Computed values

| formula | space group | system | functional | remark | result | experiment |
|---|---|---|---|---|---|---|
| MgLa2SnO6 | No. 148 | - | SCAN | - | electron effective mass 0.82 mₑ | - |
| Rh8Cu | No. 139 | - | r²SCAN | - | V/N 14 Å³ per atom | - |
| Na2MnSnS4 | I-4 | on the lattice of Na2MnSnSe4 | PBEsol+DMFT | - | calculated band gap 1.8 eV | unstrained NaSn0.5Mn0.5S2 (alloy, trigonal, R-3m): band gap = 0.7 eV |
| In2SnI6 | No. 146 | - | HSE06+D3 | doubtful: two programs disagree under rev-vdW-DF2 | length of lattice vector c 24.46 Å | - |
| ScTlS2O8 | No. 164 | - | MACE-MPA-0 (machine-learned potential) | - | E_f -2.0 eV atom⁻¹ | - |
| Be2ZnCd2SSe4 | No. 9 | P1 configuration, 58% heteroatomic pairs | r²SCAN | - | hole effective mass mh* harmonically averaged over directions 0.736 mₑ; ΔE relative to the Cm ordered structure (42% unlike pairs) -0.749 meV/atom | - |
| rock-salt zirconium carbide | No. 225 | - | PBEsol | - | V/N 13 Å³ per atom | volume = 12.98 Å³/atom (298 K, diffraction) |
| HgGa4As4Se | No. 160 | - | HSE06 | - | calculated direct band gap 0.946 eV | - |
| Sr5Ba | No. 123 | in the unit cell of Sr5Ca | PBEsol | - | N(E) within ~0.2 eV of EF 1.094 states/eV per atom; Hill-averaged shear modulus GH 7.76 GPa; Young's modulus (Voigt–Reuss–Hill average) 19.77 GPa; C11 17.61 GPa; C12 13.16 GPa; C13 12.68 GPa | - |
| Ti2V2CN3 | No. 65 | - | AM05 | - | calculated band gap 0.0 eV | - |
| Cd2ZnWO6 | No. 14 | [001], [010] shear strain component = +3% | HSE06 | - | calculated band gap 4.0 eV | - |
| ZnPo (zinc polonide) | No. 216 | - | r²SCAN | - | V/N 32 Å³ per atom | volume = 31.39 Å³/atom (diffraction) |
| In4Al2N3Sb3 | No. 156 | - | LDA | - | N(E) within ~0.4 eV of EF 0.360 states/eV per atom | - |
| fluorite-type lead dioxide | - | at p = 3 GPa | LDA | - | V/N 12 Å³ per atom | PbO2 (P42/mnm) at ambient pressure: volume = 13.88 Å³/atom (diffraction) |
| MgTaCo2 | Fm-3m | - | r²SCAN | - | calculated band gap 0.0 eV | - |
| Hf4AlC3 | No. 194 | - | LDA | - | N(E) within ~0.4 eV of EF 0.232 states/eV per atom | - |